Ce2S2Te [P-3m1] by DFT (PBE) => volume 29 Å3/atom
nickeline (nickel arsenide) by DFT (PBEsol) => volume 14 Å3/atom [observed: volume 14.07 Å³/atom (diffraction)]
AgTlSe [Pnma] by DFT-LDA => volume 23 Å3/atom [observed: volume 25.11 Å³/atom (diffraction)]
MgZn intermetallic [P6_3/mmc] by MACE-MPA-0 (machine-learned potential) => volume 18 Å3/atom
Ti2P2As3I3 [Cm], +1.5% uniaxial strain along [010] by PBE+D3(BJ) => volume 24 Å3/atom
dihafnium nitride [P4_2/mnm], +2% biaxial strain in the (001) plane by DFT (PBEsol) => volume 15 Å3/atom
HfMoN (hafnium molybdenum nitride) [Pmn2_1] by PET-OMAD-S (machine-learned potential) => volume 13 Å3/atom
RbOH [Cmcm], +2% biaxial strain in the (001) plane by revPBE (remark: doubtful: it relaxed to a cell whose proportions differ from the given one's by over 8%) => volume 22 Å3/atom